First-principles data

Crystal & Space group & Theory & Heat of formation [eV/atom] & observed \\
\hline
GaOCl & P4/nmm & HSE06+D3 & -1.22 & - \\
Mg2Pt & Pnma, #62 & DFT-r2SCAN & -0.71 & Mg2Pt (I4/mcm): formation enthalpy -195.6 kJ/mol (powder, 298 K, solution calorimetry in tin) \\
Cs2SnBr6 & P63mc & r2SCAN+rVV10 & -1.45 & - \\
iron(III) bromide & R-3, #148 & r2SCAN+rVV10 & -0.68 & formation enthalpy -64.1 kcal/mol (298 K) \\
Co5Ir3P4 & P-42m, #111 & DFT-PBE & -0.47 & - \\
cesium aluminate & Fd-3m, #227 & DFT-r2SCAN & -2.77 & - \\
Ru4Ga2Al2Si & I4/mmm, #139 & DFT-r2SCAN & -0.59 & - \\
CaCoGe & Pnma, #62 & DFT-r2SCAN & -0.34 & - \\
HgZr2TiS6 & P3m1, #156 & DFT-r2SCAN & -1.49 & - \\
TlAlF6 & P21/c, #14 & r2SCAN+rVV10 & -2.94 & - \\
KErTe2 & R-3m, #166 & r2SCAN+rVV10 & -1.64 & - \\
TlTeF5 & Pnma, #62 & DFT-r2SCAN & -2.22 & - \\
thorium tetraboride & P4/mbm, #127 & DFT-PBE & -0.62 & formation enthalpy -217 kJ/mol (298 K) \\
CrUO5(SO4) & P-1, #2 & r2SCAN+rVV10 & -2.12 & - \\
Ca3Sn4Se7 & I4/mmm, #139 & r2SCAN+rVV10 & -1.24 & - \\
Nb2CH2 & P-3m1, #164 & DFT-r2SCAN & -0.48 & - \\